{"formula": "orthorhombic germanium(II) sulfide", "case": "nanosheet, N = 2 layers", "xc": "HSE06@PBE", "theoretical Eg (direct) [eV]": 2.112, "observed": "bulk GeS (Pnma): smallest direct gap 1.6 eV (single crystal, room-temperature absorption)"}
{"formula": "ordered Mg₀.₅Zn₀.₅O", "sg": "#26", "case": "(010) facet, 11.2 Å slab", "xc": "HSE06@PBE", "electron affinity χ [eV]": 3.01}
{"formula": "WTi₂VO₈", "sg": "#21", "xc": "SevenNet-l3i5 (machine-learned potential)", "volume [Å³ per atom]": 12.3}
{"formula": "fcc calcium metal", "sg": "#225", "case": "(110) facet, 11.7 Å slab", "xc": "DFT (PBE)", "theoretical energy gap [eV]": 0.00, "observed": "bulk Ca (fcc, Fm-3m): band gap 0 eV (a metal, no gap)"}
{"formula": "SnGeSb₂Te₅", "sg": "#8", "xc": "DFT (PBEsol)", "enthalpy of formation [eV atom⁻¹]": -0.10}
{"formula": "LaYAl₂O₆", "sg": "#44", "case": "Si substituting for Al, substitution level 1/8", "xc": "DFT (r2SCAN)", "theoretical largest Eg near the Fermi energy [eV]": 4.657, "theoretical energy gap between occupied and unoccupied states [eV]": 0.000}
{"formula": "CuBiOTe", "sg": "#129", "case": "neutral Te antisite on the Bi site, 32-atom simulation cell", "xc": "DFT (PBE)", "mean outward displacement of first-shell atoms from the defect site [Å]": -0.103, "displacement d_max of the most displaced host atom [Å]": 0.106}
{"formula": "SnPbSSe", "case": "neutral Sn antisite on the Pb site in a sheet, 36-atom simulation cell", "xc": "DFT-LDA", "remark": "doubtful", "E_vac − E_VBM [eV]": 4.76}
{"formula": "TaPtAs₂Br₂", "sg": "#6", "case": "nanosheet, N = 2 layers", "xc": "PBE+D3(BJ)", "average nearest-neighbor distance [Å]": 2.590, "thickness t measured between outermost atomic centres [Å]": 11.24, "mean layer spacing [Å]": 6.877}
{"formula": "caesium triiodide", "sg": "#62", "case": "(001) facet, 15.1 Å slab", "xc": "DFT (PBE)", "remark": "doubtful: it includes the strain energy of another functional's geometry", "E_surf [J/m2]": 0.07}
{"formula": "zinc(II) selenide", "case": "slab cut parallel to the (110) plane, with a thickness of about 10 Å", "xc": "revPBE", "E_vac − E_VBM [eV]": 5.46}
{"formula": "ordered W₀.₆Mo₀.₄", "sg": "#12", "case": "(100) facet, 6.5 Å slab", "xc": "DFT (PBE)", "DOS near EF (about ±0.2 eV) [states/eV per atom]": 1.026}
{"formula": "In2Al3AsSb4", "sg": "R3m", "case": "(11-20) surface, 8.9 Å film", "xc": "PBE+D3(BJ)", "E_vac − E_VBM [eV]": 4.83}
{"formula": "AgAl", "sg": "#10", "case": "Pd substituting for Ag (next to 10 Ag and 2 Al), substitution level 1/16", "xc": "DFT (PBE)", "remark": "doubtful", "DOS near EF (about ±0.4 eV) [states/eV per atom]": 0.305}
{"formula": "Fe₂CoNi", "sg": "#8", "case": "(010) facet, 7.5 Å slab", "xc": "DFT (PBE)", "E_vac − EF [eV]": 4.16}
{"formula": "Pb₃SiC₂", "case": "nanosheet", "xc": "DFT (r2SCAN)", "remark": "doubtful", "E_vac − EF [eV]": 4.60}
{"formula": "ordered Hf₀.₅ZrTi₀.₅N", "sg": "#38", "case": "B substituting for N (next to 2 Hf, 2 Ti and 2 Zr), substitution level 1/8", "xc": "DFT (PBE)", "DOS near EF (about ±0.4 eV) [states/eV per atom]": 0.531}
{"formula": "AlGa3N4", "sg": "P-43m", "xc": "DFT (PBEsol)", "Hill-averaged shear modulus GH [GPa]": 108.9, "Hill Young's modulus EH [GPa]": 274.6, "energy relative to the composition-weighted average of GaN and AlN in their F4̄3m forms [meV/atom]": 1.432, "Poisson's ratio (Hill)": 0.261, "theoretical Vickers hardness (Hv, empirical model) [GPa]": 16.44, "polycrystalline longitudinal sound velocity [km/s]": 7.862}
{"formula": "In₂AlN₃", "sg": "#156", "case": "Ge substituting for Al (site 2 of 2), substitution level 1/6", "xc": "DFT (r2SCAN)", "unit cell dimension a [Å]": 3.404, "unit cell dimension c [Å]": 16.74, "average distance from the impurity site to the 4 nearest atoms [Å]": 1.988, "volumetric strain based on volume per atom [%]": 1.141}
{"formula": "CuSnO2", "sg": "P4mm", "xc": "rev-vdW-DF2", "volume [Å³ per atom]": 15.5}
{"formula": "CdB₂H₈", "sg": "#102", "xc": "PET-OMat-S+D3(BJ) (machine-learned potential)", "volume [Å³ per atom]": 9.3}
{"formula": "η-AuSn₄", "sg": "#68", "xc": "DFT (PBEsol)", "unit cell dimension a [Å]": 6.490, "unit cell dimension b [Å]": 11.76, "unit cell dimension c [Å]": 6.523, "volumetric mass density [g cm⁻³]": 8.959, "average nearest-neighbor distance [Å]": 2.861, "smallest interatomic separation [Å]": 2.861, "observed": "a = 6.516 Å (298 K, Bond X-ray diffractometry, on the paper's own axes); AuSn4 (η, PtSn4 type, Aea2): density 9.2 g/cm³"}
{"formula": "SnBiSbTe₄", "sg": "#160", "xc": "DFT (PBE)", "remark": "doubtful: the gap is so narrow that the bands may be inverted", "CBM effective mass [m0]": 0.12}
{"formula": "Ti₄AuZn", "sg": "#12", "xc": "PET-OMat-S (machine-learned potential)", "compression modulus [GPa]": 117}